Calculated properties

Ta₃Nb₄Fe [P4/mmm, no. 123], NSP calculation | DFT (PBEsol) | volume 17 Å³ per atom
D019 Ti3Sn [P63/mmc], -1% biaxial strain in the (0001) plane | r2SCAN meta-GGA (remark: doubtful: the average over energy may be far from the value at the Fermi level itself, and can even change the other way) | density of states within about 0.2 eV of the Fermi level 1.022 states/eV per atom
V₂IrNi₂Si₄ [P3m1, no. 156] | SCAN+rVV10 | density of states within about 0.2 eV of the Fermi level 0.413 states/eV per atom | spin polarisation near the Fermi level 27.37 % | largest spin moment on one atom 0.715 μB
diantimony trioxide (Sb₂O₃) [P6₃mc, no. 186], at 8 GPa | DFT (PBEsol) | mean electron mass 0.32 electron masses
Ca3SiO5 [I4/mcm] | SevenNet-0 (machine-learned potential) | elastic constant C44 64.32 GPa | Poisson's ratio (Hill average) 0.259 | longitudinal speed of sound in a polycrystal 7.081 km/s | transverse speed of sound in a polycrystal 4.036 km/s | elastic Debye temperature 573.4 K
SrSO [Imm2, no. 44] | DFT (PBEsol) | volume 20 Å³ per atom
Sc₅FePd₄ [P4/mmm, no. 123] | SevenNet-l3i5 (machine-learned potential) | elastic constant C44 11.63 GPa | Poisson's ratio (Hill average) 0.430 | longitudinal speed of sound in a polycrystal 4.558 km/s | transverse speed of sound in a polycrystal 1.600 km/s | elastic Debye temperature 208.1 K
Sn₄Zn₃PbSe₂Te₆ [Pm, no. 6] | r2SCAN meta-GGA (remark: doubtful: the gap is so narrow that the bands may be inverted) | hole mass (harmonic mean over directions) 0.356 m_e
titania-B, uniaxially strained by +1% along [100] | HSE06 hybrid DFT | theoretical smallest direct gap 4.530 eV [expt.: unstrained TiO2 (anatase, I41/amd): smallest direct gap 3.98 eV (experiment quoted from earlier work)]
ZrTaCoNi₃ [Cm, no. 8], Cm-ordered, unlike-pair fraction 33% | r2SCAN meta-GGA | density of states within about 0.4 eV of the Fermi level 1.008 states/eV per atom | energy relative to the R3m order -4.355 meV/atom
CsPrS₂ [R-3m, no. 166], at 1 GPa | HISS | net moment 0.5 μB per atom
Y₃NbO₇ [Pnma, no. 62] | r2SCAN+D3(BJ)-ATM | energy of formation -3.7 eV per atom